Simulation summary

When SrB$_2$Se$_4$ (space group No. 66) (on the lattice of SrB2S4) is calculated with revPBE0, the computed bandgap energy is 3.04 eV. We ran r2SCAN on Ca2SSe (space group R-3m) (+1.5% biaxial strain in the (0001) plane) and found that its computed bandgap energy is 2.62 eV. When Ba4S3Te (space group Pmmm) is calculated with r²SCAN50, the computed bandgap energy is 4.86 eV. We ran optB86b-vdW on ordered Cd$_{0.5}$Hg$_{0.5}$Se (space group No. 8) and found that its computed bandgap energy is 0.00 eV. We ran HSE06 on SbGaO$_3$ (space group No. 54) and found that its computed bandgap energy is 2.71 eV. When Pt2Mo-type VNi$_2$ (space group No. 71) (-1.6% biaxial strain in the (001) plane) is calculated with PBEsol, the computed bandgap energy is 0.00 eV. We ran HSE06 on Nb$_4$CoIr$_3$ (space group No. 139) and found that its computed bandgap energy is 0.00 eV. When MgZnSeS (space group P1) (-2.4% biaxial strain in the (001) plane) is calculated with B3LYP, the computed bandgap energy is 3.23 eV. We ran WC on HfGeSe (space group No. 129) and found that its computed bandgap energy is 0.00 eV. When AgAuBr$_2$Cl$_2$ (space group No. 2) (-4.5% biaxial strain in the (001) plane, other dimensions held) is calculated with HSE03, the computed bandgap energy is 1.03 eV. We ran HSE06 on tetragonal lanthanum orthovanadate (space group No. 141) and found that its computed bandgap energy is 4.55 eV. In the lab, LaVO4 (P21/c) shows an optical gap of 3.4 eV (roughly, from a Tauc plot that assumes an indirect gap, at room temperature, by diffuse reflectance, on a polycrystal). When CdHg3Te4 (space group R3m) (at 0.5 GPa) is calculated with HISS, the computed bandgap energy is 0.58 eV. When Lu$_2$CN$_2$O$_2$ (space group No. 164) is calculated with B3LYP, the computed bandgap energy is 5.54 eV. When Nb$_2$TiSiC$_4$ (space group No. 156) (+1.6% uniaxial strain along [11-20]) is calculated with MS1, the computed bandgap energy is 0.00 eV. When Be4Se3O (space group P-43m) (on the lattice of Be4S3O) is calculated with r2SCAN, the computed bandgap energy is 1.92 eV. We ran r2SCAN on RbMgP (space group No. 129) and found that its computed bandgap energy is 2.09 eV. We ran WC on Dy2CuAu (space group Fm-3m) and found that its computed bandgap energy is 0.00 eV. When Pt$_2$CoAl$_3$ (space group No. 123) (-1.5% uniaxial strain along [110]) is calculated with PBEsol, the computed bandgap energy is 0.00 eV. When YAgSi (space group No. 186) is calculated with HSE06, the computed bandgap energy is 0.00 eV. We ran HSEsol on V$_4$Cr (space group No. 87) and found that its computed bandgap energy is 0.00 eV. We ran r2SCAN on Ni$_4$ZnCuAl$_2$ (space group No. 65) and found that its computed bandgap energy is 0.00 eV. When Mg$_2$SO (space group No. 65) is calculated with r²SCAN+D3(BJ)-ATM, the computed bandgap energy is 2.86 eV. When CuBiO$_2$ (space group No. 12) is calculated with PBEsol0, the computed bandgap energy is 2.81 eV. When BaPdCuSi (space group No. 160) is calculated with r2SCAN, the computed bandgap energy is 0.00 eV. We ran HISS on In7PAs6 (space group R3m) (+2% uniaxial strain along [11-20], other dimensions held) and found that its computed bandgap energy is 0.75 eV. When TiSi$_4$C$_5$ (space group No. 160) is calculated with HSE06, the computed bandgap energy is 1.73 eV. When CsLiZnF$_6$ (space group No. 149) (+4.5% shear strain between [11-20] and [1-100]) is calculated with PBEsol, the computed bandgap energy is 0.00 eV. When BaAlInO$_4$ (space group No. 173) is calculated with HSE06, the computed bandgap energy is 4.06 eV. We ran PBEsol on Mg$_2$PbS$_3$ (space group No. 164) (+2% biaxial strain in the (0001) plane, other dimensions held) and found that its computed bandgap energy is 1.33 eV. When BaY$_2$Se$_3$ (space group No. 164) is calculated with HSE06, the computed bandgap energy is 0.00 eV. When ZrS3 (space group P21/m) (+2.25% uniaxial strain along [100], other dimensions held) is calculated with r²SCAN+D3(BJ), the computed bandgap energy is 1.48 eV. Experimentally, unstrained ZrS3 (P21/m) has a band gap of 1.91 eV. When Zr3MnO (space group Pm-3m) (-1% uniaxial strain along [110]) is calculated with PBEsol, the computed bandgap energy is 0.00 eV.